Benchmark for Ge4Se9 (Pca21)

Volume. Measurements give 28.94 Å³/atom (291 K, diffraction). Calculations give 27.41 Å³/atom with HSE06+D3, 29.17 Å³/atom with r²SCAN+rVV10 and 29.71 Å³/atom with r²SCAN+D4.